Computed values

Formula; Symmetry; System; Functional; Atomic volume [A^3/atom]; lab value
cubic double perovskite Ba2BiTaO6; -; uniaxial strain ε = +2% along [111]; PBEsol; 15.8; -
Ti2SnMoS8; C2/m; -; MACE-MPA-0 (machine-learned potential); 20.9; -
cinnabar-type HgSe; -; (10-10) in-plane biaxial strain of +3%; PBEsol; 26.2; unstrained HgSe (F-43m): volume = 28.07 Å³/atom (diffraction)
tetragonal spinel LiZnNbO4; P4322; -; SevenNet-l3i5 (machine-learned potential); 11.5; volume = 11.07 Å³/atom (293 K, diffraction)
delta-TiN; -; -; LAK; 9.8; volume = 9.49 Å³/atom (diffraction)
K2NiF4-type Sr2SnO4; I4/mmm; (100) in-plane biaxial strain of -1%; rigid-ion Morse (force field); 14.8; -
HfSn3O8; Fmm2; pressure: 3 GPa; PBEsol; 28.3; -
CuSbCl2I2; P3m1; -; PBE+D3+U; 28.8; -
Pb2HfNbO6; P4mm; -; PBEsol; 13.6; -
SiGe7; P-43m; -; MACE-MPA-0 (machine-learned potential); 22.9; -
HfTe2; P-3m1; -; r2SCAN+rVV10; 30.9; -
LaCuS2; P21/c; pressure: 8 GPa; PET-OMat-S+D3(BJ) (machine-learned potential); 18.1; LaCuS2 (P21/c) at ambient pressure: volume = 20.86 Å³/atom (diffraction)
LiCdAuSn; F-43m; -; PET-OMat-S (machine-learned potential); 19.9; -
Hg2AsCl; P3m1; -; SevenNet-0 (machine-learned potential); 27.5; -
YGa2N3; P3m1; -; LDA; 13.2; -
Sn5O6; P21/c; -2% uniaxial strain along [001]; PBE+D3(BJ); 17.4; -